Computed values

Q: What does DFT-LDA give for rock-salt hafnium mononitride in Fm-3m?
A: The density of states within about 0.2 eV of the Fermi energy is 0.295 states/eV per atom, the average Fermi velocity is 11.16 10⁵ m/s, the arithmetic mean of the Voigt and Reuss shear moduli is 177.5 GPa, the Hill Young's modulus EH is 447.0 GPa, the C11 is 692.9 GPa and the C12 is 117.7 GPa.
When HfN (Fm-3m) is measured, the shear modulus is 202 GPa (cubic), the Young's modulus is 498 GPa (rock salt, orientation average from single-crystal elastic constants), the C11 is 679 GPa (rock salt) and the C12 is 119 GPa (295 K, neutron scattering).

Task: estimate the AM05 result for Cr3Si-type AlMo3.
Answer: density of states within about 0.2 eV of the Fermi energy 0.420 states/eV per atom

Task: estimate the r2SCAN meta-GGA result for BaPbO3 (barium plumbate) in R3m.
Answer: density of states within about 0.2 eV of the Fermi energy 0.086 states/eV per atom

Q: What does DFT (PBEsol) give for AgAl3 in Pm-3m?
A: The density of states within about 0.2 eV of the Fermi energy is 0.344 states/eV per atom, the average Fermi velocity is 12.89 10⁵ m/s, the arithmetic mean of the Voigt and Reuss shear moduli is 23.34 GPa, the Hill Young's modulus EH is 64.53 GPa, the C11 is 152.3 GPa and the C12 is 61.02 GPa.

Q: What does revTPSS give for BMgNi3 in Pm-3m?
A: The density of states within about 0.2 eV of the Fermi energy is 0.747 states/eV per atom.

Task: estimate the r2SCAN+D3(BJ)-ATM result for Mo2IrCu in Pmm2.
Answer: density of states within about 0.2 eV of the Fermi energy 0.658 states/eV per atom and average Fermi velocity 4.144 10⁵ m/s

Q: What does r2SCAN meta-GGA give for α-Ti in P63/mmc (-0.8% biaxial strain in the (0001) plane)?
A: The density of states within about 0.2 eV of the Fermi energy is 0.896 states/eV per atom, the average Fermi velocity is 3.138 10⁵ m/s, the direction-averaged Drude plasma frequency is 3.877 eV, the bare in-plane plasma frequency ωp,ab is 3.769 eV, the intraband plasma frequency ωp (E ∥ c) is 4.083 eV and the ρ × λ (directional average) is 12.18 10⁻¹⁶ Ω m².
In experiments on unstrained Ti (P63/mmc), the plasma energy is 2.52 eV (Drude fit by eye to infrared optical constants).

Task: estimate the PBE+SOC result for rock-salt hafnium monocarbide.
Answer: density of states within about 0.2 eV of the Fermi energy 0.134 states/eV per atom

Q: What does WC give for L21 MgNi2Sb?
A: The density of states within about 0.2 eV of the Fermi energy is 0.444 states/eV per atom and the average Fermi velocity is 5.984 10⁵ m/s.

Q: What does DFT (PBEsol) give for CdSr in Pm-3m?
A: The density of states within about 0.2 eV of the Fermi energy is 0.703 states/eV per atom, the average Fermi velocity is 5.679 10⁵ m/s, the arithmetic mean of the Voigt and Reuss shear moduli is 17.77 GPa, the Hill Young's modulus EH is 44.08 GPa, the C11 is 44.26 GPa and the C12 is 20.29 GPa.

Task: estimate the DFT (PBEsol) result for B2 CuPd in Pm-3m (remark: doubtful).
Answer: density of states within about 0.2 eV of the Fermi energy 0.716 states/eV per atom

Q: What does revPBE give for nickeline (NiAs) in P63/mmc?
A: The density of states within about 0.2 eV of the Fermi energy is 0.642 states/eV per atom.

Task: estimate the GFN1-xTB (tight binding) result for CSi7 in P-4m2.
Answer: density of states within about 0.2 eV of the Fermi energy 0.031 states/eV per atom

Q: What does WC give for Cu3Pd3Sn2 in P-6m2 (on the lattice of Ni3Cu3Sn2)?
A: The density of states within about 0.2 eV of the Fermi energy is 0.370 states/eV per atom.

Q: What does DFT (PBEsol) give for full-Heusler Pd2ScSn?
A: The density of states within about 0.2 eV of the Fermi energy is 0.486 states/eV per atom, the average Fermi velocity is 4.957 10⁵ m/s, the arithmetic mean of the Voigt and Reuss shear moduli is 35.52 GPa, the Hill Young's modulus EH is 98.35 GPa, the C11 is 159.4 GPa and the C12 is 133.5 GPa.

Task: estimate the DFT-LDA result for InNTi2 MAX phase.
Answer: density of states within about 0.2 eV of the Fermi energy 0.570 states/eV per atom